When PbZrO₃ in Amm2 is calculated with HSE06, the calculated E_g is 3.70 eV.

When Pb2ZrTiN4 in P4mm (on the lattice of Ba2ZrTiN4) is calculated with HSE06, the mean nearest-neighbor separation is 2.152 Å and the mean radius of the first coordination shell around the lead site is 3.158 Å.

When InCuFe₂Se₄ in I4̄2m is calculated with MACE-MPA-0 (machine-learned potential), the heat of formation is -0.21 eV/atom.

When Mg2ZnHgSSe3 in Pm (at 2 GPa) is calculated with HSE06, the maximum first-shell bond length around sulfur is 2.552 Å and the dilatation ΔV/V is -3.331 %.

When HfCuF₆ in P3̄ is calculated with MVS, the calculated E_g is 0.00 eV.

We ran BLYP on NiSe2 in C2/m (+2.4% biaxial strain in the (001) plane) and found that its DOS within ~0.2 eV of E_F is 0.558 states/eV per atom.

When Ce₂Cu₂O₂TeS in Imma is calculated with r2SCAN+SOC, the net magnetic moment μ is 0.24 Bohr magnetons per atom.

When Ti₅W₃C₂N₂ in C2 is calculated with PBEsol, the atomic volume is 12.4 Å³/atom.

We ran HSE06+D3(BJ) on HfTiSSe₂Te in Pm (remark: doubtful: the cell's symmetry or starting geometry may have kept it from a lower structure) and found that its DOS within ~0.2 eV of E_F is 0.042 states/eV per atom.

When MgZn₅Se₂Te₄ in P3m1 (on the lattice of MgCd5Se2Te4) is calculated with HSE06, the calculated lowest direct band-gap energy E_dir is 1.114 eV.

We ran PBEsol on Fe₁₂NiPd₃ in Pm3̄m and found that its net magnetic moment μ is 2.15 Bohr magnetons per atom.

We ran HSE06 on Sn2Cd4Se3Te3 in Cm and found that its CBM effective mass is 0.36 m_0.

When In₅P₄As in R3̄m is calculated with r2SCAN, the heat of formation is -0.11 eV/atom.

We ran PBEsol on Tl₄WO₅ in I4 and found that its heat of formation is -1.31 eV/atom.

When Sr2LaFe3O9 in P-3m1 is calculated with r2SCAN, the DOS within ~0.4 eV of E_F is 0.222 states/eV per atom, the spin polarization near the Fermi level is -10.26 % and the highest spin moment of any atom is 3.494 Bohr magnetons. Experiment gives Sr2LaFe3O9 (P-3c1) an ordered moment of 3.28 μB (for Fe, 5 K, neutron powder diffraction).

When C₂As₂F₁₂N₂Te₄ in P2₁/c (at 1 GPa) is calculated with rVV10 (remark: doubtful), the reciprocal of the direction-averaged inverse hole effective mass is 2.613 m_0.

We ran SevenNet-l3i5 (machine-learned potential) on CoNi₃Si₄ in Pmc2₁ (-1.5% biaxial strain in the (001) plane) and found that its atomic volume is 11.9 Å³/atom.

When Na₂UF₈ in I4/mmm (+2.4% biaxial strain in the (001) plane) is calculated with DD-r2SCANH, the calculated lowest direct band-gap energy E_dir is 8.393 eV.

We ran r2SCAN on K₂TaNbO₆ in Cm (+1% uniaxial strain along [001]) and found that its CBM effective mass is 0.65 m_0.

We ran r2SCAN on MgCd₂ZnTe₄ in R3m (R3m order with 30% unlike pairs) and found that its reciprocal of the direction-averaged inverse hole effective mass is 0.335 m_0 and its relative energy vs. the R3m ordering with 40% heteroatomic pairs is 0.913 meV/atom.

When CdZn₃O₄ in P4̄m2 (-0.75% biaxial strain in the (001) plane) is calculated with r2SCAN, the atomic volume is 12.8 Å³/atom.

We ran PBEsol+DMFT on Pd₃Ni₁₃ in P6̄m2 (at 5 GPa) and found that its maximum PM-phase persistent d-shell moment is 0.394 Bohr magnetons, its max. instantaneous d moment is 1.045 Bohr magnetons and its mass enhancement factor is 2.395.

We ran r2SCAN on UAuCu₄ in F4̄3m (remark: not the ground state) and found that its DOS within ~0.2 eV of E_F is 1.315 states/eV per atom and its spin polarization near the Fermi level is 60.34 %.

When MgZnGaAl2 in I4mm is calculated with HSE06 (remark: doubtful: it includes the strain energy of another functional's geometry), the heat of formation is -0.04 eV/atom.

When MgZnO₂ in C2/m (+1.5% biaxial strain in the (001) plane) is calculated with rigid-ion Morse (force field), the E_strained − E_unstrained is 4.565 meV/atom and the mean in-plane normal stress in the tension-positive convention is 5.112 GPa.

When Nb4Ga3 in P6/mmm is calculated with r2SCAN, the DOS within ~0.2 eV of E_F is 0.757 states/eV per atom.

When CsLiZrF₆ in P312 (+3% biaxial strain in the (0001) plane) is calculated with DSH, the calculated E_g is 13.14 eV.

When ZrSnSe₂S₂ in P4̄ (+2.4% biaxial strain in the (110) plane) is calculated with PBEsol, the atomic volume is 29.8 Å³/atom.

We ran SevenNet-0 (machine-learned potential) on Sr2LaSnO in P4/mmm and found that its heat of formation is -1.56 eV/atom.

We ran HSE06+D3 on CH5NO2 in Pc and found that its maximum first-shell bond length around carbon is 1.104 Å.

We ran PBEsol on Ru₂RhNiAl₄ in P4mm and found that its elastic constant C44 is 118.4 GPa, its ν_H is 0.269, its longitudinal sound velocity v_l (polycrystalline) is 6.788 km/s, its speed of sound (shear waves, polycrystal) is 3.814 km/s and its θ_D from elastic constants is 539.6 K.

We ran LDA on Al₅GaAs₅Se in P1 and found that its DOS within ~0.4 eV of E_F is 0.341 states/eV per atom.